GeSi<sub>2</sub>C<sub>3</sub> (P3m1, no. 156), P<sub>Si</sub> center (3-fold site), 1-in-8 replacement; DFT-LDA; computed maximum bandgap in the neighbourhood of the Fermi energy: 0.685 eV; computed ε(lowest unoccupied) − ε(highest occupied): 0.000 eV
YAlO<sub>3</sub> (yttrium orthoaluminate) (R32, no. 155); PBE0; computed maximum bandgap in the neighbourhood of the Fermi energy: 6.611 eV; computed ε(lowest unoccupied) − ε(highest occupied): 6.611 eV
2H-tungsten disulfide (P6<sub>3</sub>/mmc, no. 194); rev-vdW-DF2; computed maximum bandgap in the neighbourhood of the Fermi energy: 0.961 eV; computed ε(lowest unoccupied) − ε(highest occupied): 0.961 eV; vs measured: band gap = 1.35 eV (2H, bulk)
K2Te (Fm-3m), Sb substituting for Te, 1 in 8; HSE06 hybrid DFT; computed maximum bandgap in the neighbourhood of the Fermi energy: 1.009 eV; computed ε(lowest unoccupied) − ε(highest occupied): 0.946 eV; highest spin magnetic moment among all atomic sites: 0.320 μ_B
CuAlSSe (Cm, no. 8), Sb<sub>Se</sub> center, ε<sub>biaxial</sub> = -2.25%, strain plane (11-20) in the ordered-cell basis, doping level 1/9; optB88-vdW; computed maximum bandgap in the neighbourhood of the Fermi energy: 0.578 eV; computed ε(lowest unoccupied) − ε(highest occupied): 0.000 eV
Na3Cl2I (P-3m1), under +2.4% of biaxial strain in the (0001) plane (on the ordered crystal's own axes); GGA-PBEsol; computed maximum bandgap in the neighbourhood of the Fermi energy: 3.007 eV; computed ε(lowest unoccupied) − ε(highest occupied): 3.007 eV
sulfohalite (Na<sub>6</sub>S<sub>2</sub>O<sub>8</sub>FCl), Pb<sub>Na</sub> center, 1-in-12 replacement; HSE03 (remark: doubtful); computed maximum bandgap in the neighbourhood of the Fermi energy: 4.394 eV; total magnetization of the cell: 1 μ_B; highest spin magnetic moment among all atomic sites: 0.300 μ_B
Al4SiO8 (C2/m), N substituting for O (next to 4 Al), 6.25% N; HSE06@PBE; computed maximum bandgap in the neighbourhood of the Fermi energy: 3.621 eV; computed ε(lowest unoccupied) − ε(highest occupied): 2.054 eV; total magnetization of the cell: 1 μ_B; highest spin magnetic moment among all atomic sites: 0.241 μ_B; vs measured: undoped Al4SiO8 (mullite, Pbam): band gap = 7.7 eV (single crystal, electron energy loss)
As2Se3 (C2/m); PBE+D3(BJ) (remark: doubtful); computed maximum bandgap in the neighbourhood of the Fermi energy: 0.553 eV; computed ε(lowest unoccupied) − ε(highest occupied): 0.553 eV; vs measured: As2Se3 (phase not stated): optical gap = 1.78 eV (single crystal, 298 K, photon energy where absorption coefficient is 100 cm-1)
CaF<sub>2</sub> (calcium fluoride) (Fm-3m, no. 225), Se<sub>F</sub> center, 1-in-16 replacement; HSE06 hybrid DFT; computed maximum bandgap in the neighbourhood of the Fermi energy: 4.859 eV; computed ε(lowest unoccupied) − ε(highest occupied): 1.150 eV; total magnetization of the cell: 1 μ_B; highest spin magnetic moment among all atomic sites: 0.523 μ_B; vs measured: undoped CaF2 (fluorite, Fm-3m): band gap = 12.0 eV
SrMg2N2 (P-3m1), neutral Mg vacancy, 30-atom cell; GGA-PBE (remark: doubtful: the moment doesn't fit the electron count, so bands are partly filled on this k-mesh); computed maximum bandgap in the neighbourhood of the Fermi energy: 1.752 eV; computed ε(lowest unoccupied) − ε(highest occupied): 0.000 eV
MgH<sub>2</sub>MoO<sub>5</sub> (P-1, no. 2), V<sub>Mo</sub><sup>×</sup> center, 36-atom host supercell; HSE06@PBE; computed maximum bandgap in the neighbourhood of the Fermi energy: 4.294 eV; computed ε(lowest unoccupied) − ε(highest occupied): 4.294 eV
Ti6Si6C11As (P3m1), middle pair; HSE06+D3(BJ); computed maximum bandgap in the neighbourhood of the Fermi energy: 1.018 eV; computed ε(lowest unoccupied) − ε(highest occupied): 0.207 eV
BaSi<sub>6</sub>N<sub>8</sub>O (Imm2, no. 44), Si<sub>i</sub><sup>×</sup> center, 32-atom host supercell; HSE06@PBE; computed maximum bandgap in the neighbourhood of the Fermi energy: 1.916 eV; computed ε(lowest unoccupied) − ε(highest occupied): 1.916 eV
SnSSe (R3m, no. 160); DFT-LDA; computed maximum bandgap in the neighbourhood of the Fermi energy: 0.330 eV; computed ε(lowest unoccupied) − ε(highest occupied): 0.330 eV; vs measured: SnSSe (alloy, P-3m1): band gap = 1.59 eV (nanostructure, diffuse reflectance)
matlockite-type SrFCl (P4/nmm, no. 129), O<sub>F</sub> center, 25% O substitution; HSE06@PBE; computed maximum bandgap in the neighbourhood of the Fermi energy: 4.383 eV; computed ε(lowest unoccupied) − ε(highest occupied): 2.620 eV; total magnetization of the cell: 1 μ_B; highest spin magnetic moment among all atomic sites: 0.445 μ_B
wurtzite cadmium telluride (P6<sub>3</sub>mc, no. 186), Cl<sub>Te</sub> center, 1-in-18 replacement; revPBE+D3(BJ); computed maximum bandgap in the neighbourhood of the Fermi energy: 0.696 eV; computed ε(lowest unoccupied) − ε(highest occupied): 0.000 eV; vs measured: CdTe (P63mc): band gap = 1.47 eV (film, UV-Vis absorption)
TiSnS<sub>3</sub>Se (P3m1, no. 156); HSE06 hybrid DFT; computed maximum bandgap in the neighbourhood of the Fermi energy: 0.591 eV; computed ε(lowest unoccupied) − ε(highest occupied): 0.591 eV
4H-silicon carbide (P6<sub>3</sub>mc, no. 186), Si<sub>i</sub><sup>×</sup> center, 32-atom host supercell; GGA-PBEsol; computed maximum bandgap in the neighbourhood of the Fermi energy: 0.245 eV; computed ε(lowest unoccupied) − ε(highest occupied): 0.000 eV; vs measured: undoped SiC (4H polytype, P63mc): band gap = 3.26 eV
Ge<sub>2</sub>SiN<sub>4</sub> (Cc, no. 9); r2SCAN meta-GGA; computed maximum bandgap in the neighbourhood of the Fermi energy: 3.170 eV; computed ε(lowest unoccupied) − ε(highest occupied): 3.170 eV
ordered Sn<sub>0.2</sub>Si<sub>0.8</sub>C (R3m, no. 160), Bi<sub>Si</sub> center (site 3 of 4), 1-in-16 replacement; r2SCAN+rVV10; computed maximum bandgap in the neighbourhood of the Fermi energy: 1.222 eV; computed ε(lowest unoccupied) − ε(highest occupied): 0.000 eV
ordered WSe<sub>1.75</sub>Te<sub>0.25</sub> (P3m1, no. 156), Se<sub>i</sub><sup>×</sup> center, 36-atom host supercell; HSEsol; computed maximum bandgap in the neighbourhood of the Fermi energy: 0.992 eV; computed ε(lowest unoccupied) − ε(highest occupied): 0.992 eV
B4 magnesium oxide; PBE0; computed maximum bandgap in the neighbourhood of the Fermi energy: 5.812 eV; computed ε(lowest unoccupied) − ε(highest occupied): 5.812 eV; vs measured: MgO (Fm-3m): band gap = 7.7 eV (direct, optical)
MoSSe (P-6m2, no. 187); PBE0; computed maximum bandgap in the neighbourhood of the Fermi energy: 1.695 eV; computed ε(lowest unoccupied) − ε(highest occupied): 1.695 eV; vs measured: MoSSe (P3m1): optical gap = 1.78 eV (film, 1 layer, 0 K, photoluminescence of the neutral exciton)